NbTi2ReS8 (space group P3m1), constrained to the NbW2ReS8 lattice by PBE+D3(BJ) (remark: doubtful) => magnetization M 0.03 μB per atom
CrVS4 (space group P-6m2), +0.75% biaxial strain in the (0001) plane by rev-vdW-DF2 => magnetization M 0.10 μB per atom
VNb2TaO8 (space group Cmm2), (001) in-plane biaxial strain of -1.5%, no out-of-plane cell relaxation by DFT-PBEsol => magnetization M 0.26 μB per atom
BiCrO3 (space group P4mm) by DFT-PBEsol (remark: not the ground state) => magnetization M 0.60 μB per atom [measured: BiCrO3 (C2/c): saturation moment per atom 0.01 μB (in a saturating field, approximate weak net moment of antiferromagnet, below 120 K)]
ScBiFe2O6 (space group R3) by PBE+U (remark: not the ground state) => magnetization M 1.00 μB per atom
FeIr2Ni (space group P4/mmm) by DFT-PBE (remark: doubtful) => magnetization M 0.92 μB per atom
SbFeO3 (space group R3c), (0001) in-plane biaxial strain of +1%, no out-of-plane cell relaxation by LDA+U => magnetization M 0.00 μB per atom
Sc3Fe4Ge2Si2 (space group Immm) by DFT-PBE => magnetization M 0.00 μB per atom
Mg7V (space group Fm-3m) by DFT-PBE (remark: not the ground state) => magnetization M 0.34 μB per atom
Na2CuF4 (space group P21/c) by r2SCAN+D3(BJ) => magnetization M 0.14 μB per atom
CoZnO3 (space group R-3) by PW91 => magnetization M 0.20 μB per atom
VNbO4 (space group P21), ferromagnetically ordered by AM05 (remark: doubtful) => magnetization M 0.32 μB per atom
CrSb2 (space group Pnn2), ε_[010] = -1.2%, uniaxial by DFT-PBE => magnetization M 0.00 μB per atom [measured: unstrained CrSb2 (I4/mcm): saturation moment per atom 0.4 μB (saturation moment)]
TiCrSe2 (space group P-3m1), constrained to the TiCrS2 lattice by DFT-PBEsol => magnetization M 0.68 μB per atom
MnFeNi6 (space group P4/mmm), (001) in-plane biaxial strain of +2.4%, no out-of-plane cell relaxation by DFT-PBE => magnetization M 1.26 μB per atom
LuVHg (space group Fmm2) by vdW-DF-cx => magnetization M 0.00 μB per atom
Pb2TiRuO6 (space group I4/m), +1.6% uniaxial strain along [001], other dimensions held by hybrid DFT (HSE06) => magnetization M 0.20 μB per atom
Mo4GaSe8 (space group F-43m) by DFT-PBE => magnetization M 0.07 μB per atom
Ag2MnSiO4 (space group P-3m1) by PBE+D3(BJ) => magnetization M 0.34 μB per atom
B2 MnAu (space group Pm-3m) by DFT-PBE => magnetization M 0.00 μB per atom
GdV2Ge2 (space group I4/mmm), on the lattice of GdMn2Ge2 by DFT-PBE => magnetization M 1.38 μB per atom
CuZnF4 (space group Cmmm) by DFT (LDA) => magnetization M 0.17 μB per atom
CuCo5O8 (space group R-3m) by DFT (r2SCAN) => magnetization M 0.00 μB per atom
FeNi2Zn (space group Pmmm) by DFT-PBE => magnetization M 0.90 μB per atom